crystal, symmetry, system, theory, remark, result, lab value
lead zinc sulfide PbZnS₂, "P6̄m2, no. 187", -, HSE06, -, computed smallest direct gap 0.714 eV, -
Ba₂ScGaO₄F₂, "I4/mmm, no. 139", +1% biaxial strain parallel to (110), LDA, doubtful, hole mass (harmonic mean over directions) 1.103 m_e, -
scandium indium nitride ScInN₂, "P3m1, no. 156", -, PBEsol, -, volume 11.9 Å³/atom, -
zirconium titanium oxide ZrTi₃O₈, "Cmmm, no. 65", -, GFN1-xTB (tight binding), -, volume 9.8 Å³/atom, -
Nb3Sn, Pm-3m, "-1.5% biaxial strain in the (111) plane, other dimensions held", SevenNet-l3i5 (machine-learned potential), -, "energy relative to the unstrained cell 9.301 meV/atom; mean in-plane stress, positive in tension -5.397 GPa", -
aluminium tantalate, "C2/m, no. 12", -, WC, -, volume 11.8 Å³/atom, volume 11.73 Å³/atom (diffraction)
wurtzite GaN, P63mc, at 8 GPa, PET-OMAD-S (machine-learned potential), -, volume 10.9 Å³/atom, GaN (P63mc) at ambient pressure: volume 11.52 Å³/atom (diffraction)
Ge₃Si₁₁, "R3m, no. 160", -0.5% strain applied along the [0001] axis, SevenNet-l3i5 (machine-learned potential), -, "energy relative to the unstrained cell 0.204 meV/atom; uniaxial stress, positive in tension -0.627 GPa", -
L12 Pd3Fe, Pm-3m, -, PBEsol, -, bulk modulus 200 GPa, "bulk modulus 183 GPa (atomically ordered cubic (Cu3Au type), high-pressure powder neutron diffraction)"
MoSTe, -, "2D sheet, biaxial strain ε∥ = -1.5%", HSE06@PBE, doubtful, electron affinity 2.92 eV, -
TiSn₃S₂Se₆, "P3m1, no. 156", -, r²SCAN, doubtful: it includes the strain energy of another functional's geometry, formation energy -0.64 eV/atom, -
AlB2-type tantalum diboride, -, -, PW91, -, volume 9.2 Å³/atom, volume 8.81 Å³/atom (diffraction)